Simulation summary

Q: What does PET-OMat-S (machine-learned potential) give for SnSi2C3 (Cm) (remark: without LO-TO splitting)?
A: The highest-frequency Γ mode without LO–TO splitting is 856 cm⁻¹.

Task: estimate the PET-OMat-S (machine-learned potential) result for YScAlN3 (Cmmm) (remark: without LO-TO splitting).
Answer: highest-frequency Γ mode without LO–TO splitting 742 cm⁻¹

Task: estimate the DFT (PBEsol) result for ferroelectric LiNbO3 (R3c) (-1.6% uniaxial strain along [0001]) (remark: without LO-TO splitting).
Answer: highest-frequency Γ mode without LO–TO splitting 881 cm⁻¹
Experimentally, unstrained LiNbO3 (R-3) has a highest zone-centre phonon of 738 cm⁻¹ (powder, Raman scattering).

Q: What does PET-OMAD-S (machine-learned potential) give for Ag2CuIn3Sn2 (Pm) (remark: without LO-TO splitting)?
A: The highest-frequency Γ mode without LO–TO splitting is 176 cm⁻¹.

Task: estimate the PET-OMAD-S (machine-learned potential) result for tetragonal CsO2 (-3.6% biaxial (001) strain at constant perpendicular cell length) (remark: without LO-TO splitting).
Answer: highest-frequency Γ mode without LO–TO splitting 1187 cm⁻¹
Measurements on unstrained CsO2 (I4/mmm) find a highest zone-centre phonon of 1136 cm⁻¹ (single crystal, Raman).

Q: What does DFT (PBEsol) give for SiO2 (Ama2) (-2% biaxial strain in the (100) plane) (remark: without LO-TO splitting)?
A: The highest-frequency Γ mode without LO–TO splitting is 1194 cm⁻¹.
In experiments on unstrained SiO2 (rutile (stishovite), P42/mnm), the highest zone-centre phonon is 967 cm⁻¹ (Raman scattering).

Q: What does DFT (PBEsol) give for CuBr-V (at p = 4 GPa) (remark: without LO-TO splitting)?
A: The highest-frequency Γ mode without LO–TO splitting is 224 cm⁻¹.
In the lab, CuBr (F-43m) at ambient pressure shows a highest zone-centre phonon of 135 cm⁻¹ (77 K, inelastic neutron scattering).

Task: estimate the DFT-LDA result for a sheet of MoSeTe (+2.4% biaxial strain in its plane) (remark: without LO-TO splitting).
Answer: highest-frequency Γ mode without LO–TO splitting 317 cm⁻¹

Q: What does PET-MAD-S 1.6 (machine-learned potential) give for cinnabar HgTe (P3121) (on the lattice of CdTe) (remark: without LO-TO splitting)?
A: The highest-frequency Γ mode without LO–TO splitting is 179 cm⁻¹.
In experiments on HgTe (zinc blende, F-43m), the highest zone-centre phonon is 116 cm⁻¹ (film, 1.5 K, resonant Raman scattering).

Q: What does GFN1-xTB (tight binding) give for hexagonal-diamond Ge (-2.25% [11-20] uniaxial strain, lateral dimensions fixed) (remark: without LO-TO splitting)?
A: The highest-frequency Γ mode without LO–TO splitting is 245 cm⁻¹.
In the lab, unstrained Ge (4-layer polytype, P63/mmc) shows a highest zone-centre phonon of 299 cm⁻¹ (powder, Raman).

Q: What does DFT-LDA give for ordered CdS0.5Se0.5 (R3m) (remark: without LO-TO splitting)?
A: The highest-frequency Γ mode without LO–TO splitting is 282 cm⁻¹.

Task: estimate the SevenNet-l3i5+D3(BJ) (machine-learned potential) result for ScCu2AlO4 (C2/m) (remark: without LO-TO splitting).
Answer: highest-frequency Γ mode without LO–TO splitting 716 cm⁻¹

Task: estimate the PET-OMat-S (machine-learned potential) result for VPtSi (P-62m) (remark: not the ground state; without LO-TO splitting).
Answer: highest-frequency Γ mode without LO–TO splitting 411 cm⁻¹

Task: estimate the DFT-LDA result for a nanosheet of BiSbTe3 (strained +4.5% along both in-plane axes) (remark: without LO-TO splitting).
Answer: highest-frequency Γ mode without LO–TO splitting 153 cm⁻¹

Q: What does PET-MAD-S 1.6 (machine-learned potential) give for ordered As0.5P1.5Ga0.5Al0.5 (Imm2) (remark: without LO-TO splitting)?
A: The highest-frequency Γ mode without LO–TO splitting is 412 cm⁻¹.

Task: estimate the GFN1-xTB (tight binding) result for ordered Sn0.5Si0.5 (Pmma) (remark: without LO-TO splitting).
Answer: highest-frequency Γ mode without LO–TO splitting 461 cm⁻¹